First-principles data

We ran HSE06 hybrid DFT on MgZnAl [I4mm, No. 107] (remark: doubtful: the k-mesh, or the interpolation on it, may be too coarse) and found that its DOS within ~0.2 eV of E_F is 0.301 states/eV per atom and its Fermi-surface average of v_F is 12.65 10⁵ m/s.
When C40 CrSi2 (-3% biaxial strain in the (0001) plane, other dimensions held) is calculated with HSE06 hybrid DFT, the lowest optical-branch frequency at the BZ center (negative for an imaginary mode) is 229.1 cm⁻¹.
We ran HSE06 hybrid DFT on Mn2GaB6 [R-3m] and found that its formation enthalpy is 0.05 eV/atom.
When Sr2SbBr [I41/amd, No. 141] is calculated with GGA-PBEsol (remark: doubtful), the CBM effective mass is 0.36 m0.
We ran revM11 on 1T-SnSe2 [P-3m1, No. 164] (+4.5% uniaxial strain along [11-20]) and found that its calculated minimum direct energy gap is 5.512 eV. As measured, unstrained SnSe2 (P-3m1) has a smallest direct gap of 1.62 eV (optical measurement).
When Ba2ScRuO6 [Fm-3m] is calculated with r2SCAN meta-GGA (remark: not the ground state), the lowest optical-branch frequency at the BZ center (negative for an imaginary mode) is 121.4 cm⁻¹.
When ZrTa2C [Cmmm] is calculated with HSE06 hybrid DFT, the DOS within ~0.2 eV of E_F is 0.462 states/eV per atom and the Fermi-surface average of v_F is 4.488 10⁵ m/s.
We ran r2SCAN meta-GGA on AgCuZnSiTe4 [I-4] and found that its calculated E_gap is 0.83 eV.
When ZrTa3SiGe3Te4 [Cm] is calculated with SOGGA11, the DOS within ~0.4 eV of E_F is 0.418 states/eV per atom.
We ran r2SCAN+SOC on TiV5Sb2 [P-4m2, No. 115] and found that its formation enthalpy is -0.28 eV/atom.
When TlHSiF6 [P1, No. 1] is calculated with GGA-PBEsol, the calculated density is 3.912 g/cm3, the average nearest-neighbour interatomic distance is 1.596 Å, the lattice parameter a is 5.142 Å and the average distance from the Si site to its 6 nearest neighbors is 1.841 Å.
When zinc-blende CdTe [F-43m] (+1.12% shear strain between [001] and [110]) is calculated with GGA-PBEsol (remark: doubtful), the ε_∞ (isotropic average) is 9.058, the orientation-averaged phonon thermal conductivity at 300 K is 6.611 W/mK, the direction-averaged lattice contribution to the thermal conductivity at 300 K with every element isotopically pure is 6.769 W/mK and the long-wavelength index of refraction (isotropic average) is 3.010. In the lab, unstrained CdTe (F-43m) shows an electronic permittivity of 7.13, a thermal conductivity of 8 W/(m K) (295 K) and a refractive index of 2.67 (at 2000 nm).